Computed values

[PET-OMAD-S+D3(BJ) (machine-learned potential)] Ag2HfBr6 [P-31m, trigonal]: modulus of rigidity (Hill average) = 8.66 GPa, modulus of elasticity (Hill average) = 23.23 GPa, second-order elastic constant C11 = 44.26 GPa, second-order elastic constant C12 = 23.80 GPa, second-order elastic constant C13 = 12.42 GPa, second-order elastic constant C33 = 37.31 GPa
[evGW0@r²SCAN] PdHgF6 [R-3, rhombohedral], in the NiHgF6 lattice: theoretical E_gap = 4.76 eV
[TPSS] Pb5S2Te3 [C2/m]: theoretical E_gap = 0.65 eV
[r²SCAN+rVV10] In2S3 [R-3]: mean atomic volume = 22.8 A^3/atom [experiment: In2S3 (R-3c): volume 21.83 Å³/atom (diffraction)]
[DFT-HSE06] Ag6As2O6SeS [R3, rhombohedral]: theoretical E_gap = 1.57 eV
[DFT-r2SCAN] CuAuAl2S4 [I-4, tetragonal]: mean atomic volume = 19.5 A^3/atom
[DFT-HSE06] ordered In0.5Al0.5P0.25Sb0.75 [Pmm2, orthorhombic]: E_f = -0.28 eV per atom
[PBEsol+DMFT] AuRhO2 [P63/mmc]: max. long-lived d moment (PM state) = 0.000 μ_B, instantaneous d-shell moment (maximum over sites) = 1.009 μ_B